Simulation summary

We ran r2SCAN on FeCr3Te6 [P-31c] and found that its formation energy from the elements is -0.4 eV per atom.
When AcBiOF4(01-11) [P3m1] is calculated with r2SCAN, the specific surface energy is 0.6 J/m².
When Te2SeO9(11-26) [P-3c1] is calculated with r²SCAN+rVV10, the specific surface energy is 1.2 J/m².
When CuO [P42/m] is calculated with r²SCAN+U, the shear modulus is 45 GPa and the Young's modulus is 125 GPa. Measurements on CuO (C2/c) find a shear modulus of 47 GPa (polycrystal, measured elastic data extrapolated to full density) and a Young's modulus of 125 GPa (polycrystal, measured elastic data extrapolated to full density).
We ran HSE06 on MoS3 [R-3] and found that its calculated energy band gap is 0.8 eV.
When the (10-10) surface of Nb2Mn3Si [P63/mmc] is calculated with r2SCAN, the workfunction is 4.4 eV.
We ran PBEsol+DMFT at 600 K with U = 6.3 eV and a fixed double counting, paramagnetic on Th2Tc3Fe [C2/m] (u: 6.3, double counting: fixed, kelvin: 600) and found that its band gap of the paramagnetic state from DMFT is 0.0 eV, its max. long-lived local moment mz (DMFT, PM phase) is 1.70 Bohr magnetons and its largest single-axis instantaneous local moment from dynamical mean-field theory is 2.30 Bohr magnetons.
We ran HSE06 on Ag2MgSnS4 [P-42m] and found that its calculated energy band gap is 1.6 eV.
We ran r²SCAN+U on BaLaFeMoO6 [Amm2] and found that its mean atomic volume is 13 Å³ per atom.
We ran r2SCAN on Al2MoO5 [P21/c] and found that its largest site-resolved magnetic moment is 0.20 Bohr magnetons, its saturation magnetization is 0.00 T, its absolute value of the spin polarization at EF is 0.00 % and its magnetic energy difference ΔE = E_other − EFM (lowest-energy other order) is -6 meV per magnetic atom.
We ran r²SCAN+DMFT at 600 K with a fixed double counting on FeNi3Si2 [Pmc21] (double counting: fixed, bands: r2scan, kelvin: 600) and found that its DMFT magnetic-ion character of the band-edge states (lesser of the two edge values, 0 if there is no gap or a broad band defines it) is 0.00 %.
When ZrTiO3 [R-3m] is calculated with r²SCAN+U, the mean atomic volume is 11 Å³ per atom.
When Zr2VBi [I4/mcm] is calculated with r2SCAN, the compression modulus is 87 GPa.
When MgTe [P42/mmc] is calculated with r²SCAN+rVV10, the formation energy from the elements is -0.6 eV per atom. In experiments on MgTe (wurtzite (B4), P63mc), the formation enthalpy is -208 kJ/mol (298 K).
When V3WN4 [P-6m2] is calculated with r2SCAN, the compression modulus is 364 GPa.
When RbSbO3 [P-31c] is calculated with r2SCAN, the compression modulus is 68 GPa.